{"formula": "ordered Ta0.25Nb0.75N", "sg": "P-6m2", "case": "-0.75% axial strain in the [0001] direction", "xc": "DFT-PBEsol", "density of electronic states g(E) within roughly 0.2 eV on either side of the Fermi level [states/eV per atom]": 0.098, "ΔE vs. the undeformed cell [meV per atom]": 1.562, "longitudinal stress in uniaxial tension (+) or compression (−) [GPa]": -5.878}
{"formula": "ilmenite-type zinc metagermanate", "xc": "PET-MAD-S 1.6 (machine-learned potential)", "volume per atom [A^3/atom]": 9.9}
{"formula": "MgAgAs-type LuNiSb", "case": "+3.6% (111) biaxial strain, out-of-plane dimension fixed", "xc": "DFT-PBEsol", "mean nearest-neighbor separation [Å]": 2.683, "shortest bond length from Ni to its first coordination sphere [Å]": 2.674, "largest Ni–ligand distance in the first coordination shell [Å]": 2.765}
{"formula": "CdZnS2", "sg": "P-4m2", "case": "-1.5% uniaxial strain along [100]", "xc": "MACE-MPA-0 (machine-learned potential)", "lowest Γ-point phonon frequency excluding acoustic modes (imaginary reported as negative) [1/cm]": 66.65}
{"formula": "YAlN2", "sg": "P3m1", "xc": "MS2", "average electron effective mass [m0]": 0.25}
{"formula": "rocksalt tin(II) selenide", "sg": "Fm-3m", "xc": "DFT-r2SCAN", "formation enthalpy [eV per atom]": -0.41, "expt.": "SnSe (Pnma): formation enthalpy = -88.7 kJ/mol (298.15 K)"}
{"formula": "ScHf2Nb", "sg": "Pmm2", "xc": "DFT-r2SCAN", "formation enthalpy [eV per atom]": 0.08}
{"formula": "AuAg2Bi2", "sg": "Cmce", "case": "(100) in-plane biaxial strain of +2.4%", "xc": "DFT-r2SCAN", "volume per atom [A^3/atom]": 23.9}
{"formula": "SrCoCO2", "sg": "P4/mmm", "xc": "CHGNet 0.3.0 (machine-learned potential)", "lowest Γ-point phonon frequency excluding acoustic modes (imaginary reported as negative) [1/cm]": -405.2}
{"formula": "HfTaN2", "sg": "P-6m2", "xc": "SevenNet-0 (machine-learned potential)", "formation enthalpy [eV per atom]": -1.43}
{"formula": "Cr3S4-type triiron tetraselenide", "case": "FM ordering", "xc": "DFT-PBE", "density of electronic states g(E) within roughly 0.4 eV on either side of the Fermi level [states/eV per atom]": 0.881, "spin polarization near E_F [%]": -36.88, "maximum local spin moment [μ_B]": 1.784, "expt.": "Fe3Se4 (C2/m): ordered moment = 2.89 μB (for Fe, on one of the two iron sites, at 4.2 K, by neutron diffraction)"}
{"formula": "Co3NiGeSi3", "sg": "Pm", "case": "on the lattice of Pt3NiGeSi3", "xc": "DFT-r2SCAN", "density of electronic states g(E) within roughly 0.2 eV on either side of the Fermi level [states/eV per atom]": 0.555}